Formula  Symmetry  System  Theory  Remark  Result  lab value
Ba2MnNiO6  #123  -1% uniaxial strain along [110]  PBE  -  magnetization M 0.41 μ_B/atom  -
ordered HfGe0.5Si0.5O4  #12  -  LDA  -  average of the 6 shortest interatomic distances from the Hf site 2.040 Å  -
MnNiAl  #194  -  LDA  -  computed Eg 0.00 eV  -
bismuth orthovanadate  #115  at 20 GPa  rev-vdW-DF2  doubtful  mean atomic volume 10.1 Å³ per atom  BiVO4 (Pbcn) at ambient pressure: volume 13.46 Å³/atom (diffraction)
NiSi2  Fm-3m  -  PBEsol  -  density of states within about 0.2 eV of the Fermi energy 0.298 states/eV per atom; average electron speed at the Fermi level 6.649 10⁵ m/s  -
IrPS  Pmn21  -  PET-MAD-S 1.6 (machine-learned potential)  -  heat of formation -0.84 eV atom⁻¹  -
Ga2In2AsSb3  Pm  -3% biaxial strain in the (100) plane  optB88-vdW  -  computed Eg 0.00 eV  -
Fe3Co2Pd5  #12  +0.8% biaxial strain in the (100) plane  PBE  -  mean atomic volume 13.8 Å³ per atom  -
RuCoPdNi  #47  -3% biaxial strain in the (001) plane  PBE  -  magnetization M 0.95 μ_B/atom  -
W2O3Se3  #35  at 0.5 GPa  PBE+D3(BJ)  -  distance from O to its farthest first-shell neighbor 1.893 Å; ΔV/V -3.926 %  -
ordered Sn0.25Ge0.75S0.5Se0.5  #6  +0.8% biaxial strain in the (001) plane  optB88-vdW  -  strain energy 0.789 meV per atom; mean biaxial stress (tension positive) 0.625 GPa  -
ordered NbMoS2.5Se1.5  #156  +0.8% biaxial strain in the (0001) plane  r²SCAN+D3(BJ)  -  a 3.318 Å; unit cell dimension c 24.95 Å; crystal density 5.410 g/cm^3; mean NN distance 2.485 Å; minimum distance from S to its nearest neighbors 2.438 Å; distance from S to its farthest first-shell neighbor 2.450 Å  -
GeSn2N4  #122  -  PBEsol  -  computed Eg 0.30 eV  -
In2GeSiO7  Cm  +1.5% biaxial strain in the (100) plane  PBE  without LO-TO splitting  ω_max(Γ) 1030 cm-1  -
cubic scandium mononitride  -  +4.5% biaxial strain in the (001) plane, other dimensions held  PBEsol  -  softest optical mode frequency at q = 0 (negative if unstable) 151.8 cm-1  -
AgCuAl6  P4/mmm  +1.6% biaxial strain in the (001) plane, other dimensions held  PBE  -  density of states within about 0.2 eV of the Fermi energy 0.358 states/eV per atom  -
ZrTiGe2Si2  C2  +3% biaxial strain in the (001) plane  r²SCAN  -  distance from Si to its farthest first-shell neighbor 3.421 Å; perpendicular strain ε⊥ along the (001) normal -1.126 %  -
LuYCo4  #216  no spin  PBE  -  a 7.053 Å; crystal density 9.460 g/cm^3; mean NN distance 2.633 Å  -
ordered Sn0.5Ge0.5ScSbS4  #21  +4.5% biaxial strain in the (001) plane  rSCAN  -  computed smallest direct gap 0.252 eV  -
WCu  Pm-3m  -  PBEsol  -  mean atomic volume 13.5 Å³ per atom  -
ScZnAlC2  #115  at 1.5 GPa  PET-OMat-S (machine-learned potential)  -  mean atomic volume 13.4 Å³ per atom  -
CGeSi14  #111  -  AM05  -  mean atomic volume 18.9 Å³ per atom  -
Ta3V3GaGe  R3  +1.5% biaxial strain in the (10-10) plane  PET-MAD-S 1.6 (machine-learned potential)  -  strain energy 5.300 meV per atom; mean biaxial stress (tension positive) 3.660 GPa  -
NbFe6Pb6  #191  -  SevenNet-0 (machine-learned potential)  without LO-TO splitting  ω_max(Γ) 176 cm-1  -